tetragonal La<sub>6</sub>Sc<sub>4</sub>Ga<sub>3</sub>Al<sub>2</sub>BO<sub>24</sub> (I-4, #82); r²SCAN+U ΔSCF, scaled to measurement; estimated energy of Ce³⁺'s lowest 4f-5d absorption: 2.05 eV
orthorhombic Ag<sub>2</sub>Zr(SeO<sub>3</sub>)<sub>2</sub>F<sub>2</sub>(010) surface (Cmce, #64); r2SCAN meta-GGA; surface energy: 0.31 J/m²
monoclinic V<sub>2</sub>WMo<sub>2</sub>O<sub>12</sub>(001) surface (P2<sub>1</sub>/c, #14); r²SCAN+rVV10; surface energy: 0.51 J/m²
tetragonal CaY<sub>2</sub>Co<sub>2</sub>Si<sub>3</sub>O<sub>12</sub> (I4<sub>1</sub>/acd, #142); r²SCAN+U; bulk modulus: 166 GPa
Hf8N9 (Immm); r2SCAN meta-GGA; density: 12.48 g/cm³; cohesive energy: 7.40 eV/atom; states at Fermi level: 0.212 per eV per atom
rhombohedral BaCaTe<sub>2</sub> (R-3m, #166); HSE06 hybrid DFT; calculated band gap: 2.10 eV
orthorhombic KNaWMo<sub>2</sub>O<sub>10</sub> (P2<sub>1</sub>2<sub>1</sub>2<sub>1</sub>, #19); r²SCAN+U+rVV10; formation energy: -2.08 eV per atom
triclinic CaLa<sub>5</sub>Si<sub>12</sub>ON<sub>21</sub> (P1, #1); r²SCAN+U, at the ground state's structure; estimated depth of Ce³⁺'s 5d level below the conduction band: 0.80 eV
monoclinic Ag<sub>3</sub>SbTe<sub>4</sub> (C2/m, #12), neutral V<sub>Sb</sub> defect, Sb-rich; r²SCAN+rVV10; formation energy: 0.99 eV
Ta4Ni17Te4 (P4mm); r2SCAN meta-GGA; mean surface energy of the equilibrium shape: 0.58 J/m²; share of the equilibrium shape on its main form of face: 77 %; flatness of the equilibrium shape: 6.12; elongation of the equilibrium shape: 1; sphericity of the equilibrium shape: 0.56; formation energy of a 5 nm particle: -0.157 eV per atom
trirutile ZnTa<sub>2</sub>O<sub>6</sub>; HSE06 hybrid DFT; volume: 11.5 Å³ per atom [measured: ZnTa2O6 (Pbcn): volume = 11.32 Å³/atom (diffraction)]
cubic Hg<sub>3</sub>BeTe<sub>4</sub> (P-43m, #215); DD-r²SCANH with spin-orbit coupling; excess of the least direct gap over the band gap by DD-r2SCANH: 0.00 eV
SrCaLaCu2ZnSi3 (Ama2), (100) surface; r2SCAN meta-GGA; surface energy: 1.23 J/m²
tetragonal SrZnSbF (P4/nmm, #129); r²SCAN+rVV10; volume: 21.5 Å³ per atom
Ga4GeSb2Te (I-42m), (102) surface; r²SCAN+rVV10; surface energy: 0.72 J/m²
tetragonal Zn<sub>9</sub>Se<sub>8</sub>Cl<sub>2</sub>(001) surface (P-4m2, #115), against: water; HSE06, as a correction to r²SCAN+rVV10; ionisation energy by HSE06: 6.97 eV; electron affinity by HSE06: 4.32 eV